DFT results

[DFT-LDA] tin(IV) sulfide in Fd3̄m, I_S, on 1 of 32 sublattice sites (remark: doubtful): substitution energy E_sub = -0.1 eV
[SevenNet-0+D3(BJ) (machine-learned potential)] ReSrF₆ in Fm3̄m, (001) surface plane, 13.0 Å thick film: surface energy = 0.3 J m⁻²
[DFT (r2SCAN)] Mg4Sc5Au in P4/mmm, Ag substituting for Mg (8-fold site), 1 in 16: substitution energy E_sub = -0.3 eV
[r²SCAN+D3(BJ)] SnAg₂S₂Se in Cmc2₁: mean atomic volume = 25 Å^3/atom
[hybrid DFT (HSE06)] ZnLu₂O₄ in C2/m, Zr_Lu (site 2 of 2), on 1 of 8 sublattice sites: calculated widest gap in the density of states around EF = 2.483 eV, calculated ε(lowest unoccupied) − ε(highest occupied) = 0.917 eV, net spin magnetization integrated over the cell = 1 μ_B, highest spin magnetic moment among all atomic sites = 0.070 μ_B
[LAK] In2AlPBi2 in I-4m2: calculated Eg = 0.0 eV
[hybrid DFT (HSE06)] GaPt₆Ta in P4/mmm, neutral V_Pt (next to 4 Ga and 8 Pt), periodic cell with 32 atoms: electronic DOS in a window of about ±0.4 eV centered on the Fermi energy = 0.184 states/eV per atom
[DFT (PBEsol)] HgCd₂SSe₂ in I4̄m2, (100) surface plane, 4.3 Å thick film: EA = 4.0 eV
[PET-OMAD-S (machine-learned potential)] infinite-layer CuCaO₂, Bi_Ca, on 1 of 8 sublattice sites: substitution energy E_sub = 4.0 eV
[hybrid DFT (HSE06)] epsilon-gallium(II) selenide, Mg_Se (site 2 of 2), on 1 of 16 sublattice sites: calculated widest gap in the density of states around EF = 0.350 eV, calculated ε(lowest unoccupied) − ε(highest occupied) = 0.000 eV; vs lab value: undoped GaSe (hexagonal layered, P-6m2): band gap 2.01 eV (300 K, photoluminescence)
[HISS] Ag₂KPSe₄ in I4̄2m, (100) surface plane, 13.7 Å thick film: VBM depth below vacuum = 5.5 eV
[DFT (PBEsol)] NiNb2S4Se2 in C2/m, sheet, 1 layer (remark: doubtful: it includes the strain energy of another functional's geometry): ΔHf = -0.8 eV/atom
[hybrid DFT (HSE06)] Li2CuAs in P-3m1: electronic DOS in a window of about ±0.4 eV centered on the Fermi energy = 0.052 states/eV per atom
[r²SCAN+SOC] SnPtGe in F-43m: electronic DOS in a window of about ±0.2 eV centered on the Fermi energy = 0.337 states/eV per atom, mean Fermi speed = 7.827 10⁵ m/s
[DFT (r2SCAN)] AlBAs₂ in P4̄m2, (100) surface plane, 16.4 Å thick film: average nearest-neighbor distance = 2.217 angstrom, slab thickness between the outermost nuclei = 15.67 angstrom, minimum nearest-neighbour distance = 2.007 angstrom
[hybrid DFT (HSE06)] NiRu₂Mo, (100)-oriented film, ~8 Å slab cut parallel to {11-20} of the hexagonal parent structure, with Cu occupying the outermost Ni sites: vacuum work function = 4.3 eV
[HSEsol] Al₈Cu₂Co in C2/m, (001) surface plane, 5.0 Å thick film (remark: doubtful: it includes the strain energy of another functional's geometry): surface energy = 1.2 J m⁻²
[vdW-DF3-opt1] La₃MgBa₃Se₈ in R3̄m: electronic DOS in a window of about ±0.4 eV centered on the Fermi energy = 0.248 states/eV per atom
[DFT (r2SCAN)] Pb₃La₅S in P6₃/mcm, neutral V_S, periodic cell with 36 atoms: electronic DOS in a window of about ±0.4 eV centered on the Fermi energy = 0.682 states/eV per atom
[HSE12s] SnAlTi₂ in P4/mmm, neutral Cᵢ, periodic cell with 32 atoms: electronic DOS in a window of about ±0.4 eV centered on the Fermi energy = 0.504 states/eV per atom
[rVV10] Sn₆Ti₃S₆PSe₁₁ in Cm: lattice constant a = 13.25 angstrom, unit-cell edge length b = 11.30 angstrom, c lattice constant = 9.121 angstrom
[r²SCAN+SOC] Zr₅N₅O₂ in C2/m, neutral Cᵢ, 36-atom supercell, referenced to the pure elements: E_f = 2.8 eV
[hybrid DFT (HSE06)] zirconium(IV) molybdate in C2/c, vanadium incorporated on the molybdenum sublattice, on 1 of 8 sublattice sites (remark: doubtful: the cell isn't fully relaxed): substitution energy E_sub = 0.9 eV
[DFT (r2SCAN)] La3N2S in P-3m1: ΔHf = -1.9 eV/atom
[SevenNet-l3i5+D3(BJ) (machine-learned potential)] In₂SeS₄ in C2/m: mean atomic volume = 25 Å^3/atom
[DFT (PBEsol)] V₂Y₂O₇ in Fd3̄m, Mg_V, on 1 of 8 sublattice sites: electronic DOS in a window of about ±0.4 eV centered on the Fermi energy = 0.364 states/eV per atom, spin polarization ratio near the Fermi energy = 90.91 %, net spin magnetization integrated over the cell = 5 μ_B, highest spin magnetic moment among all atomic sites = 0.644 μ_B
[r²SCAN+D4] In₇P₂As₄Sb in R3m: calculated ε(lowest unoccupied) − ε(highest occupied) = 0.000 eV
[DFT (r2SCAN)] Sn₄Au₃Ba₂Ge in P4̄m2, neutral Ge_Sn (site 1 of 3), periodic cell with 30 atoms: average outward movement of the atoms coordinating the defect site = -0.114 angstrom, displacement d_max of the most displaced host atom = 0.114 angstrom
[DFT (r2SCAN)] NbAu3 in P4/mmm, Ag substituting for Au (next to 8 Au and 4 Nb), 1 in 24: electronic DOS in a window of about ±0.4 eV centered on the Fermi energy = 0.516 states/eV per atom
[MS0] SnGaPd₂Sr in P4/nmm, neutral V_Sn, periodic cell with 30 atoms: electronic DOS in a window of about ±0.4 eV centered on the Fermi energy = 0.502 states/eV per atom
[DFT (PBEsol)] Co₃U in R3̄m: electronic DOS in a window of about ±0.4 eV centered on the Fermi energy = 1.607 states/eV per atom
[MS-PBEl] PdBaSi₃ in I4mm, (100) surface plane, 6.6 Å thick film: electronic DOS in a window of about ±0.2 eV centered on the Fermi energy = 0.521 states/eV per atom